Calculated properties

Calculations on ZrSe2Br2 in C2/m with HSE06+D3 yield an a of 6.784 Å, a lattice constant b of 12.43 Å, a unit-cell edge length c of 7.223 Å, a ρ of 4.781 g/cm³, an average nearest-neighbor distance ⟨dNN⟩ of 2.553 Å and a lattice parameter β (conventional cell) of 111.1 °.

With DFT-r2SCAN, we obtain for TiFeO3 in Amm2 an atomic volume of 12 A^3/atom. As measured, TiFeO3 (R-3) has a volume of 10.53 Å³/atom (diffraction).

With WC, we obtain for Zr2NiSi2 in P4/mbm a density of states within about 0.2 eV of the Fermi energy of 0.472 states/eV per atom.

With SevenNet-0 (machine-learned potential), we obtain for YAg5Sb in P4/mmm (remark: doubtful: it relaxed to a cell whose proportions differ from the given one's by over 8%) an atomic volume of 22 A^3/atom.